Formula  Space group  System  experiment  Method  Remark  Result
hexagonal WMo3N4  P-6m2, #187  uniaxially strained by -1.6% along [11-20]  -  PBEsol  -  electronic density of states near the Fermi level (within about 0.2 eV) 0.511 states/eV per atom; E_strain 4.519 meV atom⁻¹; uniaxial tensile stress (negative in compression) -9.397 GPa
beta-GaS  P63/mmc  +3% uniaxial strain along [11-20]  unstrained GaS (layered hexagonal, P63/mmc): highest zone-centre phonon 359 cm⁻¹ (Raman spectroscopy)  HSE06+D3  without LO-TO splitting  highest Γ-point phonon frequency 363 cm^-1
trigonal Al2WTi3  P-3m1, #164  -  -  PBEsol  -  lowest Γ-point phonon frequency excluding acoustic modes (imaginary reported as negative) 136.3 cm^-1
zinc blende cadmium selenide  -  -2.4% uniaxial deformation along [111], cell otherwise fixed  -  PET-OMat-S (machine-learned potential)  -  E_strain 3.969 meV atom⁻¹; uniaxial tensile stress (negative in compression) -1.799 GPa
Hf2ZrTiO8  Cmm2  -1.2% biaxial strain in the (001) plane  -  HSEsol  -  volume per atom 12 A^3/atom
NaICl2  P63/mmc  -  -  optB88-vdW  -  electron effective mass m* 0.58 m₀
Hf2Ge  I4/mcm  +1% uniaxial strain along [110]  unstrained Hf2Ge (I4/mcm): band gap 0 eV (metallic, no gap)  r2SCAN+SOC  -  calculated band gap 0.0 eV
InGaSTe  P-3m1  -1% biaxial strain in the (0001) plane  -  PET-MAD-S 1.6+D3(BJ) (machine-learned potential)  without LO-TO splitting  highest Γ-point phonon frequency 298 cm^-1
monoclinic BiGaS2  P2/c, #13  -  -  r2SCAN  -  average Ga-site bond length (6 nearest neighbors) 2.452 Å
cubic perovskite rubidium magnesium chloride  -  -  -  PET-OMAD-S+D3(BJ) (machine-learned potential)  -  lowest Γ-point phonon frequency excluding acoustic modes (imaginary reported as negative) 73.87 cm^-1
orthorhombic KRb3I4  Cmmm, #65  -  -  EV93  -  mean high-frequency relative permittivity 2.635; directionally averaged long-wavelength refractive index 1.623
tetragonal Pd2SrGeP  I4mm, #107  -  -  r2SCAN-L  -  ΔE_f -0.8 eV/atom